Computed values

[optB86b-vdW] YScAg4 in P4/mmm, (101) surface, 10.0 Å film (remark: doubtful: it includes the strain energy of another functional's geometry): surface energy γ = 1.57 J/m2
[r²SCAN] HoAu2 in I4/mmm: largest single-site spin moment (m_max) = 3.879 Bohr magnetons [experiment: ordered moment 6.4 μB (for Ho, neutron powder diffraction)]
[GGA-PBEsol] Hf3Pt2PdZnIn2 in Cm, neutral interstitial Zn (Zn_i), relative to the pure elements, supercell of 27 atoms (remark: doubtful: it relaxed to a cell whose proportions differ from the given one's by over 8%): formation energy E_f = 2.37 eV
[PET-OMat-S (machine-learned potential)] CaPtGe in P-62m (remark: without LO-TO splitting): highest optical phonon frequency at Γ = 243 cm-1
[HSE] Ti4IrCu in P4/mmm, (110) surface, 4.2 Å film: near-Fermi-level density of states (DOS, window half-width ≈ 0.2 eV) = 0.720 states/eV per atom
[r²SCAN] Ca4BiSb3O14 in C2/m: E_f = -2.28 eV atom⁻¹
[r²SCAN] In2AlN3 in P3m1, neutral In-site vacancy (VIn) (site 2 of 4), relative to the pure elements, supercell of 36 atoms: formation energy E_f = 6.32 eV
[OFR2] LiNbO3-type ZnTiO3, Ag atom occupying a Zn lattice site (AgZn), x_Ag = 25%: net magnetic moment of the simulation cell (spin only) = 0.999 Bohr magnetons, largest single-site spin moment (m_max) = 0.379 Bohr magnetons
[GGA-PBEsol] (1 0 0) Cd4MnS4Se surface in I-4, 9.2 Å thick layer: surface energy γ = 0.63 J/m2
[LDA] (1 0 0) Mg2InBi surface in Pmmn, 13.3 Å thick layer (remark: doubtful: the cells may differ in a second way, such as a distortion that only some of them made, so their differences needn't come from the stated change): near-Fermi-level density of states (DOS, window half-width ≈ 0.2 eV) = 0.481 states/eV per atom
[HSE] Ag2Cu2TeO6, (010) film, about 9 Å thick (on the ordered crystal's own axes), with Co for the outermost Cu: computed E_gap = 2.20 eV
[r2SCAN+rVV10] michenerite (PdBiTe): near-Fermi-level density of states (DOS, window half-width ≈ 0.4 eV) = 0.425 states/eV per atom
[HSE] Nb2Cr3Al in R-3m, neutral Nb-on-Al antisite (NbAl), supercell of 24 atoms: near-Fermi-level density of states (DOS, window half-width ≈ 0.4 eV) = 0.455 states/eV per atom
[HSE] CrRu5Al4 in P4/mmm: computed E_gap = 0.00 eV
[vdW-DF] Mg2TaN3, slab model of the (100) surface, t_film ≈ 10 Å, surface ∥ parent {11-20}_hex, Ca replacing the outermost Mg: electron affinity χ = 0.35 eV
[r2SCAN+rVV10] SrAg2Te2 in P-3m1, (11-20) surface, 6.9 Å film: electron affinity χ = 2.82 eV